SnCdTeO6 [P312]
functional: DFT (LDA)
volume: 12.3 Å³ per atom

InLiCs2Cl6 [P-3m1]
functional: PET-OMat-S (machine-learned potential)
volume: 30.9 Å³ per atom
measured: InLiCs2Cl6 (R-3m): volume 28.02 Å³/atom (diffraction)

ordered Fe2Pt2Al0.5Ga0.5 [P2/m]
functional: DFT (r2SCAN)
volume: 13.9 Å³ per atom

TiRhAg2 [I4/mmm], at 3 GPa
functional: hybrid DFT (HSE06)
volume: 15.4 Å³ per atom

InGa2PAs2 [Cm]
functional: DFT-PBEsol
volume: 23.5 Å³ per atom

NiAs-type SnCu [P63/mmc], +1.2% biaxial strain in the (10-10) plane
functional: DFT-PBEsol
volume: 18.5 Å³ per atom
measured: unstrained SnCu (P63/mmc): volume 19.33 Å³/atom (diffraction)

Ca2ZnGa [Fm-3m]
functional: WC
volume: 23.5 Å³ per atom

Cd3S2Se [Pmn21]
functional: Stillinger-Weber (force field)
volume: 25.8 Å³ per atom

ordered Cd0.5Zn0.5O [P3m1]
functional: PET-OMAD-S (machine-learned potential)
volume: 13.9 Å³ per atom

Al2ZnSc3 [P4/mmm], ε_biax = -3% in the (110) plane
functional: DFT-PBEsol
volume: 17.7 Å³ per atom

Ga3IrY2 [Cm]
functional: DFT-PBEsol
volume: 19.2 Å³ per atom

geikielite (magnesium titanate)
functional: B1WC
volume: 10.0 Å³ per atom
measured: volume 10.25 Å³/atom (diffraction)

Cs2H2STe [Pm]
functional: DFT (r2SCAN)
volume: 36.4 Å³ per atom

Li6S2Se [I4/mmm]
functional: DFT (r2SCAN)
volume: 16.1 Å³ per atom

magnesium oxide (MgO) [P4_2/mnm], uniaxial strain ε = -1.5% along [110]
functional: BLYP+D3
volume: 12.8 Å³ per atom
measured: unstrained MgO (Fm-3m): volume 9.31 Å³/atom (296 K, diffraction)

MnZr3O [Pm-3m]
functional: BEEF-vdW
volume: 17.7 Å³ per atom

MgSi2 [R-3m]
functional: hybrid DFT (HSE06)
volume: 19.2 Å³ per atom

Nb3Li2NaO6 [Cm]
functional: DFT-PBEsol
volume: 10.1 Å³ per atom

selenium dioxide (SeO2) [P2_12_12_1]
functional: MACE-MPA-0 (machine-learned potential)
remark: doubtful: it relaxed to a cell whose proportions differ from the given one's by over 8%
volume: 17.8 Å³ per atom
measured: SeO2 (P42/mbc): volume 14.65 Å³/atom (173 K, diffraction)

SnZrScN [P-3m1]
functional: DFT-PBEsol
volume: 16.7 Å³ per atom

AsOBr [P4/nmm]
functional: HSE06+D3(BJ)
volume: 16.8 Å³ per atom

Cu2MgSrGe2 [P-3m1]
functional: DFT (r2SCAN)
volume: 19.0 Å³ per atom

niobium tetrafluoride (NbF4) [I4/mmm], uniaxial strain ε = -2% along [100]
functional: r2SCAN+rVV10+SOC
volume: 12.7 Å³ per atom

AcCsSe2 [P6_3/mmc], ε_biax = -0.8% in the (11-20) plane
functional: DFT-PBEsol
volume: 36.9 Å³ per atom

Zr2Ge [I4/mcm]
functional: DFT (LDA)
volume: 18.9 Å³ per atom

HfZrMo2 [P4/mmm]
functional: hybrid DFT (HSE06)
volume: 18.2 Å³ per atom

ordered Sn0.5Ge0.5Se2 [C2/m], ε_biax = -0.75% in the (100) plane
functional: BEEF-vdW
volume: 27.5 Å³ per atom

PdTe2 [P-3m1], +2% uniaxial strain along [11-20]
functional: rev-vdW-DF2
volume: 26.0 Å³ per atom
measured: unstrained PdTe2 (P-3m1): volume 23.90 Å³/atom (113 K, diffraction)

CdPt2Sc [I-4m2]
functional: HISS
volume: 16.9 Å³ per atom

AlZr6C [R-3]
functional: DFT-PBEsol
volume: 19.7 Å³ per atom

trifluorosilane (SiHF3) [Cmc2_1], under 1.5 GPa pressure
functional: HSE06+D3
volume: 13.1 Å³ per atom

bismuth niobate (BiNbO4) [Cmc2_1]
functional: DFT (LDA)
volume: 13.2 Å³ per atom
measured: BiNbO4 (P-1): volume 13.55 Å³/atom (diffraction)